First-principles data

MnNi6O8 in R-3m, No. 166, biaxially strained by +0.5% in the (0001) plane
functional: PET-OMat-S (machine-learned potential)
volume per atom: 10.0 Å³/atom
observed: unstrained MnNi6O8 (Fm-3m): volume 9.60 Å³/atom (diffraction)

BaCu3O4 in Cmmm, No. 65, biaxially strained by +3% in the (001) plane
functional: r²SCAN+D3(BJ)
density of states within about 0.2 eV of the Fermi energy: 0.399 states/eV per atom

Al2BiSb in P4mm, No. 99
functional: PBE+D3(BJ)
volumetric mass density: 6.005 g cm⁻³
⟨dNN⟩: 2.799 Å
cell length a: 4.262 Å
lattice constant c: 5.857 Å
mean distance d_avg of the 12 nearest atoms from the Al site: 3.364 Å

sulvanite (Cu3S4V)
functional: WC
electron effective mass m*: 1.65 m_0

ordered W0.5Mo1.5N in Cm, No. 8, biaxially strained by -3% in the (001) plane
functional: DFT-r2SCAN
cell length a: 8.865 Å
b: 4.117 Å
lattice constant c: 8.589 Å
volumetric mass density: 11.67 g cm⁻³
⟨dNN⟩: 2.092 Å
shortest Mo–neighbor distance in the first coordination shell: 2.074 Å

SnPb3Br8 in P-6m2
functional: DFT (LDA)
heat of formation: -1.02 eV/atom

Ga3AlO6 in R3
functional: DFT-r2SCAN
heat of formation: -2.37 eV/atom

C3Si3Sn2Ti2 in P3m1, No. 156
functional: PET-OMat-S (machine-learned potential)
volume per atom: 15.6 Å³/atom

Ta2PdS6, sheet, +1.5% biaxial strain in its plane
functional: DFT-PBEsol
E_vac − EF: 5.55 eV

MoSe3TeTi in P21/m, No. 11, uniaxial [100] strain of +0.5%
functional: DFT (LDA)
density of states within about 0.4 eV of the Fermi energy: 0.365 states/eV per atom
strain energy: 0.253 meV atom⁻¹
stress along the uniaxial loading direction (positive for tension): 0.667 GPa

Zr2Co2PSb in R3m
functional: DFT-r2SCAN
calculated minimum direct energy gap: 1.177 eV

S8Sn3V, 2D slab, biaxially strained in plane by +1.5%
functional: DFT-PBE
remark: doubtful: the cells may be in different spin or electronic states, so their differences needn't come from the stated change
E_vac − EF: 6.31 eV

Al2Co2Ti3 in C2/m, No. 12, biaxially strained by +1.5% in the (001) plane
functional: DFT-PBEsol
cell length a: 10.54 Å
b: 2.937 Å
lattice constant c: 6.506 Å
volumetric mass density: 5.374 g cm⁻³
⟨dNN⟩: 2.527 Å
shortest Al–neighbor distance in the first coordination shell: 2.485 Å

GeHf2O6 in C2, No. 5
functional: DFT-PBEsol
calculated VBM–CBM gap: 4.29 eV

Cl4K2Pd in P4/mmm, No. 123
functional: DFT-HSE06
calculated VBM–CBM gap: 2.71 eV
observed: optical gap 1.83 eV (single crystal, 8 K, optical absorption)

CuSbI4 in P2/m
functional: PBEsol+D3
electron effective mass m*: 0.24 m_0

Ge2PdPt in Pmn21, No. 31
functional: MACE-MPA-0 (machine-learned potential)
heat of formation: -0.48 eV/atom

LaO3Sc in P3m1, No. 156, same cell size and shape as LaYO3
functional: GW (G0W0 from PBE)
calculated minimum direct energy gap: 5.247 eV
observed: unstrained LaO3Sc (Pnma): band gap 6.0 eV (onset of optical conductivity)

AsBaCdF in P4/nmm, No. 129
functional: DFT (LDA)
remark: without LO-TO splitting
highest phonon wavenumber at q = 0 (without LO–TO splitting): 262 cm^-1

half-Heusler CoNbSb
functional: vdW-DF2
volume per atom: 19.5 Å³/atom

HfTi3Se5O3 in Pmm2, at 9 GPa
functional: DFT-PBE
density of states within about 0.4 eV of the Fermi energy: 0.243 states/eV per atom

InAlP2 in P-4m2, -2% uniaxial strain along [001]
functional: GLLB-SC
remark: doubtful
electron effective mass m*: 0.31 m_0

F2Sn in P41212, No. 92, biaxially strained by +2% in the (110) plane
functional: CHGNet 0.3.0 (machine-learned potential)
volume per atom: 19.4 Å³/atom
observed: unstrained F2Sn (P212121): volume 18.11 Å³/atom (diffraction)

CoFe2MnNi8 in P4/mmm, No. 123, uniaxial [001] strain of -1.5%
functional: MEAM (force field)
strain energy: 1.399 meV atom⁻¹
stress along the uniaxial loading direction (positive for tension): -2.649 GPa

ZnAl2S4 in Fd-3m, -0.8% uniaxial strain along [110]
functional: DFT-PBE
volume per atom: 18.3 Å³/atom
observed: unstrained ZnAl2S4 (Fd-3m): volume 17.88 Å³/atom (diffraction)

Fe2MnPd3 in P4/mmm, No. 123, shear strain of +4.5% between the [001] and [100] directions
functional: DFT (LDA)
density of states within about 0.2 eV of the Fermi energy: 0.734 states/eV per atom
spin polarization near EF: -54.75 %
largest local magnetic moment (spin contribution): 3.465 μB
strain energy: 9.100 meV atom⁻¹
shear stress τ: 4.978 GPa

C4Mo2TaW in P-6m2, No. 187
functional: PET-MAD-S 1.6 (machine-learned potential)
remark: without LO-TO splitting
highest phonon wavenumber at q = 0 (without LO–TO splitting): 738 cm^-1

ordered Mg0.5Zn0.5O in P3m1, No. 156, biaxially strained by -2% in the (0001) plane
functional: WC
volume per atom: 11.6 Å³/atom

BrGe2P, 2D slab
functional: DFT-HSE06
calculated VBM–CBM gap: 1.74 eV

beta′-AgZn, (001) in-plane biaxial strain of +2%, no out-of-plane cell relaxation
functional: MS2
density of states within about 0.2 eV of the Fermi energy: 0.249 states/eV per atom
average vF: 13.99 10⁵ m/s

ordered AlSb0.75As0.25 in P3m1, No. 156
functional: DFT-PBE
remark: doubtful: the gap is so narrow that the bands may be inverted
mh* (harmonic average over directions): 0.184 m_0

Li2VNbO6 in R-3, on the lattice of Li2TaNbO6
functional: PBE+U
calculated minimum direct energy gap: 1.429 eV